Simulation summary

DFT-r2SCAN run on Ti₆O [#162] finished: magnetic moment per atom = 0.00 Bohr magnetons per atom
HSEsol run on orthorhombic copper zinc silicon sulfide finished: magnetic moment per atom = 0.00 Bohr magnetons per atom
r2SCAN+rVV10 run on KZnAs [P-6m2] finished: magnetic moment per atom = 0.00 Bohr magnetons per atom
r2SCAN+rVV10 run on In₄SbS₈ [#216] finished: magnetic moment per atom = 0.00 Bohr magnetons per atom
r2SCAN+rVV10 run on AgCdSb [F-43m] finished: magnetic moment per atom = 0.00 Bohr magnetons per atom
DFT-r2SCAN run on In₂AlP₃ [#44] finished: magnetic moment per atom = 0.00 Bohr magnetons per atom
r2SCAN+rVV10 run on MgHg₂Se₃ [#44] finished: magnetic moment per atom = 0.00 Bohr magnetons per atom
r2SCAN+rVV10 run on CdMnGa₄Se₈ [#81] finished: magnetic moment per atom = 0.00 Bohr magnetons per atom
r2SCAN+rVV10 run on BaAu2SiSe4 [I222] finished: magnetic moment per atom = 0.00 Bohr magnetons per atom
DFT-r2SCAN run on GdCo5 [P6/mmm] finished: magnetic moment per atom = 0.12 Bohr magnetons per atom; vs lab value: saturation moment per atom = 0.29 μB (CaCu5 type hexagonal, single crystal, 4 K, SQUID magnetometry)
DFT-r2SCAN run on Cs2Ti2O5 [C2/m] finished: magnetic moment per atom = 0.00 Bohr magnetons per atom
rev-vdW-DF2 run on LiFeP [P4/nmm] finished: magnetic moment per atom = 0.00 Bohr magnetons per atom
DFT-r2SCAN run on NaPbF3 [Pna21] finished: magnetic moment per atom = 0.00 Bohr magnetons per atom
DFT-r2SCAN run on LiSrCu [#62] finished: magnetic moment per atom = 0.00 Bohr magnetons per atom
DFT-r2SCAN run on Ba₂Cr₂Ti₄O₁₃ [#12] finished: magnetic moment per atom = 0.00 Bohr magnetons per atom
DFT-r2SCAN run on Ba2Nb2O7 [P-1] finished: magnetic moment per atom = 0.00 Bohr magnetons per atom
r2SCAN+rVV10 run on ordered AlSb₀.₅As₀.₅ [#115] finished: magnetic moment per atom = 0.00 Bohr magnetons per atom
DFT-r2SCAN run on Ra2CuScO4 [P4/mmm] finished: magnetic moment per atom = 0.00 Bohr magnetons per atom
DFT-r2SCAN run on Tb3P2S [Immm] (remark: 4f moments left out) finished: magnetic moment per atom = 0.00 Bohr magnetons per atom
DFT-HSE06 run on ordered CdGe₀.₅Si₀.₅P₂ [#82] finished: magnetic moment per atom = 0.00 Bohr magnetons per atom
r2SCAN+rVV10 run on Sc2TeSe2 [Immm] finished: magnetic moment per atom = 0.00 Bohr magnetons per atom
r2SCAN+U+rVV10 run on Rb₂Mn₃Br₈ [#166] (remark: the magnetic order is undecided) finished: magnetic moment per atom = 1.15 Bohr magnetons per atom
DFT-r2SCAN run on Ba₃Pt₂Zn₂As₄ [#12] finished: magnetic moment per atom = 0.00 Bohr magnetons per atom
DFT-r2SCAN run on SrY₄Se₅ [#166] finished: magnetic moment per atom = 0.00 Bohr magnetons per atom